First-principles data

formula & symmetry & system & theory & remark & highest phonon wavenumber at q = 0 (without LO–TO splitting) [cm⁻¹] & measured \\
\hline
O2 Sn1 Zn1 & I4mm & - & SevenNet-0+D3(BJ) (machine-learned potential) & without LO-TO splitting & 464 & - \\
ordered GaP$_{0.5}$As$_{0.5}$ & P$\bar{4}$m2 & - & GGA-PBEsol & without LO-TO splitting & 357 & - \\
SiC & R3m & - & GGA-PBEsol & without LO-TO splitting & 1088 & SiC (3-layer polytype, F-43m): highest zone-centre phonon 795 cm⁻¹ (Raman) \\
wurtzite InN & P63mc & -1.2% biaxial strain in the (0001) plane & GGA-PBEsol & without LO-TO splitting & 558 & InN (F-43m): highest zone-centre phonon 457 cm⁻¹ (film, Raman scattering) \\